DFT-r2SCAN gives neutral interstitial O in ordered W0.125Mo0.875N (Cm, #8) (32-site supercell) a maximum atomic displacement in the host lattice of 0.630 Å. DFT-r2SCAN predicts that ordered InP0.6As0.4 (I-4m2, #119) has a calculated bandgap of 0.7 eV. In the lab, InP0.6As0.4 (alloy, F-43m) shows a band gap of 0.93 eV (film, 4 K, photoluminescence). DFT-PBE predicts that SiGe2S6 (C2, #5) (remark: doubtful) has a hole effective mass (harmonic mean over directions) of 0.989 mₑ. DFT-PBE gives Mg incorporated on the Li sublattice in LiPd7 intermetallic (Fm-3m, #225) (1 out of 4) (remark: doubtful: it includes the strain energy of another functional's geometry) a substitution energy of -0.8 eV. AM05 gives AuBe intermetallic (P213, #198) (remark: doubtful: it includes the strain energy of another functional's geometry) an enthalpy of formation of -0.2 eV/atom. rev-vdW-DF2 predicts that ordered W0.5Mo0.5O3 (Pmn21, #31) has an average volume per atom of 13 A^3/atom. DFT-PBE gives Ag incorporated on the Bi sublattice in half-Heusler GdPtBi (1 out of 8) an a-axis lattice constant of 6.781 Å, an average distance from the dopant site to its 4 nearest neighbors of 2.996 Å and a relative change in mean atomic volume of -0.367 %. DFT-r2SCAN gives a neutral O vacancy (site 2 of 2) in MgZnO2 (Pmc21) (32-atom cell) a calculated max. energy gap near E_F of 2.658 eV and a calculated E_LUMO − E_HOMO of 2.658 eV. Measurements on Mg0.5Zn0.5O (alloy) find a band gap of 4.5 eV (film).